Simulation summary

revPBE+D3 gives the (11-20) surface of NaAuSe [P6_3/mmc] (6.6 Å slab) (remark: doubtful: it includes the strain energy of another functional's geometry) an E_surf of 0.57 J/m2.

rev-vdW-DF2 predicts that SrAl2Ga2 [I4/mmm] (remark: doubtful: it includes the strain energy of another functional's geometry) has a mixing energy relative to SrAl4 and SrGa4 in the I4/mmm structure of -41.84 meV atom⁻¹.

HSE06@PBE predicts that a sheet of CdZnCl4 [C2/m] (3 layers) has a calculated band gap E_g of 5.15 eV.

PBE+D3(BJ) gives an isolated sheet of CdZnBr4 [C2/m] (2 monolayers) an average nearest-neighbor distance ⟨d_NN⟩ of 2.669 angstrom, a z_max − z_min of the atomic positions of 9.433 angstrom and a mean interlayer d-spacing of 6.303 angstrom.

PBEsol predicts that a N_O center (site 3 of 3) in thortveitite-type indium germanate [C2/m] (site fraction 1/21) has a total spin moment per cell of 1 Bohr magnetons and a highest spin magnetic moment among all atomic sites of 0.578 Bohr magnetons.

PET-OMat-S (machine-learned potential) gives an isolated sheet of Sn2Pt2S4TeSe3 an E_mix (reference: SnPtS2Se2 and SnPtS2Te2 sheets of the same type) of 3.695 meV atom⁻¹.

r2SCAN gives a V_Si⁰ center (site 4 of 5) in SiGe [P1] (30-atom simulation cell) a calculated E_LUMO − E_HOMO of 0.000 eV.

r2SCAN gives the (11-20) surface of AlCu [P-6m2] (5.5 Å film) an E_surf of 1.28 J/m2.

MACE-MPA-0 (machine-learned potential) predicts that MoP2 [Cmc21] has a formation energy of -0.54 eV atom⁻¹.

optB88-vdW predicts that the (010) surface of Ti3CrN4 [C2/m] (7.4 Å slab) has a WF of 3.50 eV.

PBEsol gives the (110) surface of B2 FeCo [Pm-3m] (7.9 Å film) a WF of 5.01 eV.

LDA gives the (010) surface of Ga6PAs5 [Cm] (12.1 Å slab) a valence band maximum below the vacuum level of 5.00 eV.

PBEsol gives a Cd_Ag center in Zr3Ag [P4/mmm] (biaxial ε_∥ = -1% on (001), doping level 1/8) a substitution energy E_sub of -0.41 eV.

SCC-DFTB (tight binding) gives the (001) surface of fcc silver (8.1 Å slab) an E_surf of 1.19 J/m2. Measurements on Ag (Fm-3m) find a mean surface energy of 1.14 J/m² (crystal-vapor).

PBE gives the (11-20) surface of PdAuAl4 [R-3m] (8.5 Å slab) an electronic DOS in a window of about ±0.2 eV centered on the Fermi energy of 0.440 states/eV per atom.

MS2 gives P substituting for N in Ti2CN [R-3m] (25% P) an electronic DOS in a window of about ±0.4 eV centered on the Fermi energy of 0.329 states/eV per atom.

rev-vdW-DF2 gives an isolated sheet of α-tin monoxide (1-layer-thick film) a valence band maximum below the vacuum level of 5.60 eV. Experimentally, SnO (P4/nmm) has an ionisation energy of 4.65 eV (film, p-type, measured in air, photoelectron spectroscopy in air).

r2SCAN gives Ge2SiC [R3m] an electronic DOS in a window of about ±0.4 eV centered on the Fermi energy of 0.111 states/eV per atom.

HSE06 gives a Si_In center in a sheet of indium monoselenide (site fraction 1/18) a calculated maximum gap around the Fermi energy of 1.711 eV, a calculated E_LUMO − E_HOMO of 0.000 eV and a highest spin magnetic moment among all atomic sites of 0.039 Bohr magnetons.

PBEsol predicts that Si substituting for N (site 4 of 6) in GaSc2Al3N6 [Amm2] (1 in 12) has a length of lattice vector a of 4.348 angstrom, a b-axis length of 4.909 angstrom, a c of 12.28 angstrom, an average distance from the dopant site to its 6 nearest neighbors of 2.452 angstrom and a relative change in volume per atom of 13.94 %.

PBE+D3 gives a Sb_Se⁰ center in Sb2Se2Te [R-3m] (35-atom supercell, referenced to the pure elements) (remark: doubtful: it includes the strain energy of another functional's geometry) a formation energy E_f of 0.72 eV.

LDA gives the (11-20) surface of AlBN2 [P3m1] (8.6 Å slab) (remark: doubtful: it includes the strain energy of another functional's geometry) an E_surf of 1.22 J/m2.

LDA (VWN) gives the (001) surface of rock-salt TiN [Fm-3m] (6.4 Å film) an electronic DOS in a window of about ±0.2 eV centered on the Fermi energy of 0.402 states/eV per atom.

SCAN predicts that monoclinic GaAlO3 [C2/m] (remark: doubtful: it includes the strain energy of another functional's geometry) has a formation energy of -2.75 eV atom⁻¹.

LDA gives an isolated sheet of 2H beta-gallium selenide (1-layer-thick film) a CBM depth below vacuum of 3.96 eV. Experiment gives GaSe (phase not stated) an electron affinity of 3.35 eV.

PBE predicts that RhPt [R-3m] has a length of lattice vector a of 2.764 angstrom, a c of 13.45 angstrom, a ρ of 16.68 g cm⁻³, an average nearest-neighbor distance ⟨d_NN⟩ of 2.752 angstrom and a shortest interatomic distance of 2.752 angstrom.

PBEsol predicts that a V_Si⁰ center in FeSi-type cobalt monosilicide (32-atom simulation cell) has an avg. 1NN radial relaxation around the defect (+ outward, − inward) of -0.018 angstrom and a maximum host-atom displacement of 0.084 angstrom.

PBE predicts that P substituting for Te in CaTe2 [Pa-3] (1 in 16) has a total spin moment per cell of 1 Bohr magnetons and a highest spin magnetic moment among all atomic sites of 0.578 Bohr magnetons.

r2SCAN predicts that cotunnite (lead chloride) [Pnma] has a length of lattice vector a of 7.658 angstrom, a b-axis length of 4.550 angstrom, a c of 9.159 angstrom, a ρ of 5.788 g cm⁻³, an average nearest-neighbor distance ⟨d_NN⟩ of 2.857 angstrom and a shortest interatomic distance of 2.835 angstrom. When PbCl2 (Pnma) is measured, a = 7.608, b = 4.525, c = 9.03 Å (diffraction, on the paper's own axes) and the density is 5.8 g/cm³ (cotunnite, 298 K).

revTPSS predicts that the (001) surface of B1 potassium fluoride (21.2 Å slab) has a CBM depth below vacuum of 0.55 eV.

PBE predicts that the (11-20) surface of LiDyS2 [R-3m] (3.9 Å slab) has a valence band maximum below the vacuum level of 5.00 eV.

MACE-MPA-0 (machine-learned potential) gives rock-salt germanium carbide [Fm-3m] a formation energy of 1.21 eV atom⁻¹.